Computed values

Formula & Symmetry & Case & Theory & Calculated energy gap [eV] & observed \\
\hline
BaSr2MgTe4 & P-1 & - & hybrid DFT (HSE06) & 2.11 & - \\
NiS2 & P63mc, #186 & uniaxial [11-20] strain of -3.6%, laterally clamped & r²SCAN+D3(BJ) & 0.00 & unstrained NiS2 (cubic pyrite, Pa-3): band gap 0.3 eV (300 K, optical studies) \\
Hf2Al & I4/mmm & - & DFT (r2SCAN) & 0.00 & - \\
Cu2Sb-type MnAlGe & P4/nmm, #129 & - & WC & 0.00 & band gap 0 eV (metallic, no gap) \\
RbAlP & C2/m, #12 & - & hybrid DFT (HSE06) & 1.18 & - \\
MnCdAl2 & I4/mmm & on the lattice of MnGaAl2 & PBEsol+DMFT & 0.00 & - \\
Ag6Si2O7 & P2/c, #13 & +3% uniaxial deformation along [010] & DFT (r2SCAN) & 0.55 & - \\
C6H10N2O4 & Ibam, #72 & - & rVV10 & 1.38 & - \\
HfTi2PdNi3P4 & Pm, #6 & (001)-plane biaxial strain: -2% & optB88-vdW & 0.00 & - \\
C20H16Br4InS8Se8 & P-1, #2 & - & sX-LDA & 0.00 & - \\
Ir2Ni & Cmmm, #65 & - & DFT (PBEsol) & 0.00 & - \\
Sc5PdIn4 & P4/mmm, #123 & with the lattice vectors of Sc5PdGe4 & DFT (r2SCAN) & 0.00 & - \\
Mo2S3 & P21/m, #11 & (001)-plane biaxial strain: +0.75% & mBEEF & 0.00 & - \\
Pt5Al & Cmmm & - & hybrid DFT (HSE06) & 0.00 & - \\
BaNi3 & R-3m, #166 & (0001)-plane biaxial strain: -1.5% & AM05 & 0.00 & - \\
stannite Cu2CdSnTe4 & - & (110)-plane biaxial strain: +2.4% & B3PW91 & 0.69 & - \\